Calculated properties

Formula; Space group; Case; lab value; Theory; Volume [Å³/atom]
SrCuP; P-6m2; -; -; rMS-RPBEl; 21.3
Sr2MnZnO2S2; P3m1; -; -; GGA-PBEsol; 19.1
HfTiS4; P-3m1; 2 + 2 superlattice; -; r2SCAN+D3(BJ); 20.7
Zn4Ga2MgAl; C2/m; SL with (m, n) = (2, 2); -; r²SCAN; 16.0
HfZrAl; Amm2; 1 + 1 superlattice; -; HSE; 20.4
GdInAl2; P4/mmm; -; -; HSE; 21.3
Ti3Pb; Pm-3n; -; -; MACE-MPA-0 (machine-learned potential); 18.5
Hf2Fe2Ir2AlGa; P-4m2; SL with (m, n) = (2, 2); -; PET-OMat-S (machine-learned potential); 14.8
SrInBi2; P4/mmm; -; -; HISS+SOC; 31.5
HfZr3Ti3In; P-6m2; SL with (m, n) = (1, 1); -; PET-OMat-S (machine-learned potential); 20.8
CrFeIr6; P4/mmm; SL with (m, n) = (1, 1); -; GGA-PBEsol; 13.5
cubic CaSiO3 perovskite; Pm-3m; -; CaSiO3 (P-1): volume 13.26 Å³/atom (diffraction); BLYP; 9.6
NbSe2H; R3m; -; -; r2SCAN+D3(BJ); 16.8
MgSe; P42/mnm; -; -; HSE; 27.4
AgAuP2O4; Pm; SL with (m, n) = (1, 1); -; r2SCAN+D3(BJ); 14.8
Ba2ScBiN6; P4/mmm; SL with (m, n) = (1, 1); -; HSE; 15.9